First-principles data

With PBE+D3, we obtain for Li2In2GeS6 (space group Cc) an energy of formation of -0.81 eV per atom.
With vdW-DF2, we obtain for WB4 (space group P63/mmc) an energy of formation of -0.13 eV per atom.
With revTPSS, we obtain for cubic Laves phase HoIr2 an energy of formation of -0.77 eV per atom.
Calculations on filled skutterudite EuRu4Sb12 with HSE06 yield an energy of formation of -0.44 eV per atom.
With MS2, we obtain for LiGaO2 (space group Pna21) an energy of formation of -2.06 eV per atom.
With r²SCAN+rVV10, corrected for spin-orbit coupling, we obtain for MoSi2-type Hf2Cu an energy of formation of -0.16 eV per atom.
With vdW-DF2, we obtain for K2ZnSn2Se6 (space group P4/ncc) an energy of formation of -0.74 eV per atom.
Calculations on LaIr2 (space group Fd-3m) with PBEsol yield an energy of formation of -0.69 eV per atom.
With optB86b-vdW, we obtain for β-AgI (space group P63mc) an energy of formation of -0.16 eV per atom. Measurements on it find a formation enthalpy of -61.8 kJ/mol (iodargyrite, 298 K).
Calculations on InI (space group Cmcm) with r²SCAN0 yield an energy of formation of -0.59 eV per atom. In experiments on it, the formation enthalpy is -27.8 kcal/mol (298 K).
Calculations on AlB2-type VB2 (space group P6/mmm) with optB88-vdW yield an energy of formation of -0.71 eV per atom. As measured, it has a formation enthalpy of -203.7 kJ/mol (298 K, phase equilibria).
With r²SCAN+rVV10, we obtain for Ni2TiIn (space group Fm-3m) an energy of formation of -0.38 eV per atom. When it is measured, the formation enthalpy is -114 kJ/mol (by high-temperature direct reaction calorimetry).